How well do first-principles methods describe BaH2TeO2F4 (Pmn21)?

Band gap
- expt.: 5.9 eV (optical gap)
- calculated, rMS-RPBEl: 5.24 eV
- calculated, DFT (r2SCAN): 5.45 eV
- calculated, HISS: 7.19 eV
- calculated, DD-RSH-CAM with spin-orbit coupling: 8.54 eV
- calculated, DFT (PBEsol): 4.69 eV
- calculated, PBEsol+D3(BJ): 4.89 eV
- calculated, hybrid DFT (HSE06): 6.38 eV
- calculated, r²SCAN+D3(BJ)-ATM: 5.44 eV